{"compound": "MgCuAl4", "space_group": "C2/m", "method": "MS2", "density of electronic states g(E) within roughly 0.2 eV on either side of the Fermi level [states/eV per atom]": 0.348}
{"compound": "orthorhombic BaSrGaGe", "space_group": "No. 38", "method": "HSE", "density of electronic states g(E) within roughly 0.2 eV on either side of the Fermi level [states/eV per atom]": 0.355, "mean Fermi velocity ⟨v_F⟩ [10⁵ m/s]": 3.860, "Hill-averaged shear modulus G_H [GPa]": 21.75, "Hill Young's modulus E_H [GPa]": 52.64, "ν (Hill average)": 0.210, "longitudinal acoustic velocity (polycrystalline average) [km/s]": 3.568}
{"compound": "hexagonal molybdenum mononitride", "space_group": "No. 194", "system": "-0.5% uniaxial strain parallel to [0001]", "method": "LDA (VWN)", "density of electronic states g(E) within roughly 0.2 eV on either side of the Fermi level [states/eV per atom]": 0.388}
{"compound": "HfZrMoN2", "space_group": "R3m", "method": "MS0", "density of electronic states g(E) within roughly 0.2 eV on either side of the Fermi level [states/eV per atom]": 0.427}
{"compound": "trigonal ZnAgCu", "space_group": "No. 156", "method": "rMS-RPBEl", "density of electronic states g(E) within roughly 0.2 eV on either side of the Fermi level [states/eV per atom]": 0.264, "mean Fermi velocity ⟨v_F⟩ [10⁵ m/s]": 11.18}
{"compound": "orthorhombic Nb3Mo3AgAl", "space_group": "No. 25", "method": "r²SCAN", "density of electronic states g(E) within roughly 0.2 eV on either side of the Fermi level [states/eV per atom]": 1.073}
{"compound": "rhombohedral PdPt2Sb2", "space_group": "No. 166", "system": "+1% uniaxial strain parallel to [1-100]", "method": "optB86b-vdW", "density of electronic states g(E) within roughly 0.2 eV on either side of the Fermi level [states/eV per atom]": 0.373}
{"compound": "trigonal Ta4W2Mo3", "space_group": "No. 164", "method": "MS0", "density of electronic states g(E) within roughly 0.2 eV on either side of the Fermi level [states/eV per atom]": 0.543}
{"compound": "tetragonal HfTiLi2", "space_group": "No. 99", "method": "GGA-PBEsol", "density of electronic states g(E) within roughly 0.2 eV on either side of the Fermi level [states/eV per atom]": 0.761, "mean Fermi velocity ⟨v_F⟩ [10⁵ m/s]": 2.776, "Drude plasma energy ħω_p averaged over directions [eV]": 3.394, "free-carrier plasma energy in the ab plane [eV]": 3.384, "intraband plasma energy for polarisation parallel to the c axis [eV]": 3.414, "bulk resistivity × MFP, directional mean [10⁻¹⁶ Ω m²]": 16.84}
{"compound": "tetragonal VCo2Zn", "space_group": "No. 123", "method": "WC", "density of electronic states g(E) within roughly 0.2 eV on either side of the Fermi level [states/eV per atom]": 1.253, "mean Fermi velocity ⟨v_F⟩ [10⁵ m/s]": 1.591}
{"compound": "trigonal BaLaCu2Zn2", "space_group": "No. 164", "method": "r²SCAN", "density of electronic states g(E) within roughly 0.2 eV on either side of the Fermi level [states/eV per atom]": 0.645, "Drude plasma energy ħω_p averaged over directions [eV]": 4.309, "free-carrier plasma energy in the ab plane [eV]": 4.840, "intraband plasma energy for polarisation parallel to the c axis [eV]": 2.977, "bulk resistivity × MFP, directional mean [10⁻¹⁶ Ω m²]": 15.17, "in-plane ρ_0 × λ (⊥ c) [10⁻¹⁶ Ω m²]": 12.40}
{"compound": "tetragonal V2W", "space_group": "No. 139", "method": "WC", "density of electronic states g(E) within roughly 0.2 eV on either side of the Fermi level [states/eV per atom]": 1.202, "mean Fermi velocity ⟨v_F⟩ [10⁵ m/s]": 4.127}
{"compound": "Nb2Ru", "space_group": "P-3m1", "system": "at 8 GPa", "method": "r²SCAN", "density of electronic states g(E) within roughly 0.2 eV on either side of the Fermi level [states/eV per atom]": 0.430}
{"compound": "rhombohedral Sc2Cu2C", "space_group": "No. 166", "system": "at the lattice parameters of Sc2Ag2C", "method": "r²SCAN", "density of electronic states g(E) within roughly 0.2 eV on either side of the Fermi level [states/eV per atom]": 0.422, "Drude plasma energy ħω_p averaged over directions [eV]": 3.001, "free-carrier plasma energy in the ab plane [eV]": 3.426, "intraband plasma energy for polarisation parallel to the c axis [eV]": 1.881, "bulk resistivity × MFP, directional mean [10⁻¹⁶ Ω m²]": 22.60, "in-plane ρ_0 × λ (⊥ c) [10⁻¹⁶ Ω m²]": 17.89}
{"compound": "Hf2RhAu3", "space_group": "P4mm", "system": "+0.5% uniaxial strain along [110]", "method": "HSE", "density of electronic states g(E) within roughly 0.2 eV on either side of the Fermi level [states/eV per atom]": 0.346, "strain energy per atom [meV per atom]": 0.363, "uniaxial stress σ (positive in tension) [GPa]": 1.314}
{"compound": "WRuNi2", "space_group": "I4/mmm", "method": "LDA", "density of electronic states g(E) within roughly 0.2 eV on either side of the Fermi level [states/eV per atom]": 1.043, "relative total energy (I-4m2 phase taken as zero) [meV per atom]": 27.69}
{"compound": "rock-salt hafnium nitride", "system": "+1.6% uniaxial deformation along [111], cell otherwise fixed", "lab value": "HfN (Fm-3m): plasma energy 8.09 eV (film, 295 K, Drude-Lorentz fit to published optical spectra), plasma energy 7.3 eV (film, 295 K, Drude-Lorentz fit to published optical spectra)", "method": "r2SCAN+SOC", "density of electronic states g(E) within roughly 0.2 eV on either side of the Fermi level [states/eV per atom]": 0.295, "mean Fermi velocity ⟨v_F⟩ [10⁵ m/s]": 10.87, "Drude plasma energy ħω_p averaged over directions [eV]": 9.057, "free-carrier plasma energy in the ab plane [eV]": 9.061, "intraband plasma energy for polarisation parallel to the c axis [eV]": 9.050, "bulk resistivity × MFP, directional mean [10⁻¹⁶ Ω m²]": 6.862}
{"compound": "trigonal TaNb2Ru2N5", "space_group": "No. 156", "method": "GGA-PBEsol", "density of electronic states g(E) within roughly 0.2 eV on either side of the Fermi level [states/eV per atom]": 0.817}
{"compound": "tetragonal ditantalum silicide", "space_group": "No. 140", "system": "+2.4% uniaxial strain parallel to [100]", "method": "LDA (VWN)", "density of electronic states g(E) within roughly 0.2 eV on either side of the Fermi level [states/eV per atom]": 0.568}
{"compound": "tetragonal RhPt2Zn", "space_group": "No. 123", "method": "WC", "density of electronic states g(E) within roughly 0.2 eV on either side of the Fermi level [states/eV per atom]": 0.806, "mean Fermi velocity ⟨v_F⟩ [10⁵ m/s]": 4.241}
{"compound": "hexagonal Sc2O", "space_group": "No. 186", "method": "LDA", "density of electronic states g(E) within roughly 0.2 eV on either side of the Fermi level [states/eV per atom]": 0.833}
{"compound": "orthorhombic TiAuAl", "space_group": "No. 71", "method": "r²SCAN", "density of electronic states g(E) within roughly 0.2 eV on either side of the Fermi level [states/eV per atom]": 0.823, "Drude plasma energy ħω_p averaged over directions [eV]": 4.033, "bulk resistivity × MFP, directional mean [10⁻¹⁶ Ω m²]": 11.31}
{"compound": "tetragonal ZnSnBi2", "space_group": "No. 122", "system": "+1.5% uniaxial strain parallel to [001]", "method": "r2SCAN+SOC", "density of electronic states g(E) within roughly 0.2 eV on either side of the Fermi level [states/eV per atom]": 0.116, "strain energy per atom [meV per atom]": 0.814, "uniaxial stress σ (positive in tension) [GPa]": 0.495}
{"compound": "tetragonal TaNbPd2", "space_group": "No. 99", "method": "r2SCAN+SOC", "density of electronic states g(E) within roughly 0.2 eV on either side of the Fermi level [states/eV per atom]": 0.633, "mean Fermi velocity ⟨v_F⟩ [10⁵ m/s]": 4.082}